C6H10O3 (No. 145), at 8 GPa | r2SCAN+D3(BJ) | a-axis length 8.662 Å | lattice constant c 5.615 Å | density 1.777 g/cc | average nearest-neighbor distance 1.122 Å | shortest O–neighbor distance in the first coordination shell 0.983 Å | maximum first-shell bond length around oxygen 1.452 Å; vs experimental value: C6H10O3 (P32) at ambient pressure: a = 9.834, c = 5.995 Å (180 K, diffraction)
RuPtNi3Al5 (No. 99) | PBEsol+DMFT | highest long-lived on-site d-electron moment in the paramagnetic (PM) phase 0.059 Bohr magnetons | largest instantaneous d-shell magnetic moment 1.335 Bohr magnetons | mass enhancement m*/m 1.140
Hf3Pt5 (Pbam) | DFT-HSE06 | lowest ω_opt(Γ) (< 0 if imaginary) 25.57 cm^-1
Sc4In3Te (No. 65) | TM | electronic density of states near the Fermi level (within about 0.2 eV) 0.676 states/eV per atom
ScHfPb (P4/nmm) | DFT (LDA) (remark: doubtful: it includes the strain energy of another functional's geometry) | formation energy per atom -0.38 eV atom⁻¹
C16H8Br8GaS4Se8 (No. 15), -0.5% uniaxial strain along [001] | DFT (LDA) | electronic density of states near the Fermi level (within about 0.4 eV) 0.072 states/eV per atom
Ag6Cu (C2/m), +3.6% shear strain between [100] and [010] | DFT-r2SCAN (remark: doubtful) | electronic density of states near the Fermi level (within about 0.2 eV) 0.242 states/eV per atom
L12 Pt3Ga (Pm-3m), +4.5% shear strain between [110] and [001] | DFT-PBEsol | electronic density of states near the Fermi level (within about 0.2 eV) 0.646 states/eV per atom | mean magnitude of the group velocity on the Fermi surface 3.551 10⁵ m/s | energy difference ΔE with respect to the unstrained lattice 10.40 meV atom⁻¹ | shearing stress (τ) 5.022 GPa
YTi2BiO6 (No. 107) | PBEsol+DMFT | highest long-lived on-site d-electron moment in the paramagnetic (PM) phase 0.939 Bohr magnetons | largest instantaneous d-shell magnetic moment 1.381 Bohr magnetons | mass enhancement m*/m 4.469
Cu2CdSiS2Se2 (No. 5) | DD-PBE0 | calculated band gap Eg 1.68 eV
Hf2ZrSnS8 (No. 1), at 1.5 GPa | r2SCAN+D3(BJ) | directional harmonic mean hole mass ⟨1/mh*⟩⁻¹ 0.647 m_0
MnRh5Cu2 (No. 139) | DFT-HSE06 (remark: doubtful: it includes the strain energy of another functional's geometry) | formation energy per atom -0.05 eV atom⁻¹
C24H20Si (No. 114), -1% biaxial strain in the (110) plane | r2SCAN50 (remark: doubtful: the cell may not be fully relaxed) | calculated band gap Eg 7.51 eV
Hf2Ir2Co2InPb (No. 115) | PET-OMat-S (machine-learned potential) | average volume per atom 16.9 Å3/atom
AuCu (No. 221) | sX-LDA | average volume per atom 14.6 Å3/atom; vs experimental value: AuCu (P4/mmm): volume = 14.39 Å³/atom (diffraction)
Mn3Co4Ga (No. 65) | PBEsol+DMFT | calculated band gap Eg 0.00 eV